Simulation summary

triclinic PdCrSe₃ (space group P1̄) | r²SCAN+rVV10 (remark: the magnetic order is undecided) | maximum local moment m_max 2.83 μ_B | saturation magnetic polarisation J_s 0.00 T | absolute DOS spin polarization at E_F 0.00 % | E(lowest non-FM order) − E(FM) -4 meV per magnetic atom
rhombohedral KTmAgO₂ (space group R3̄m) | r²SCAN (remark: 4f moments left out) | magnetic moment 0.00 μB/atom
monoclinic Fe₃O₂F₅ (space group P2₁/c) | r²SCAN+U | bulk elastic modulus 99 GPa
tetragonal Mg₂TeSe (space group I4̄2d) | r²SCAN+rVV10 | calculated VBM–CBM gap 3.00 eV
infinite-layer NdNiO₂ | GGA-PBEsol | atomic volume 12.2 Å³ per atom [lab value: volume = 12.61 Å³/atom (diffraction)]
monoclinic Al₅Sb₄P (space group C2) | r²SCAN+rVV10 | atomic volume 27.2 Å³ per atom
monoclinic dilithium cuprate (space group C2/m) | r²SCAN+U | magnetic moment 0.00 μB/atom [lab value: Li2CuO2 (Immm): saturation moment per atom = 0.198 μB (single crystal, in a saturating field, 1.45 K, pulsed-field magnetization to 60 T)]
cubic tricobalt tetraoxide | r²SCAN+U+rVV10 | calculated E_g (direct) 2.47 eV
orthorhombic Ru₂P₂Se (space group Cmmm) | r²SCAN+rVV10 | atomic volume 15.2 Å³ per atom
hexagonal WMoRe₄C₄ (space group P6̄m2) | r²SCAN | formation energy from the elements -0.10 eV per atom
tetragonal SnCF₈ (space group P4̄2m) | r²SCAN+rVV10 | formation energy from the elements -2.30 eV per atom
FeAg (space group P4/mmm), (110) surface | r²SCAN | WF 4.27 eV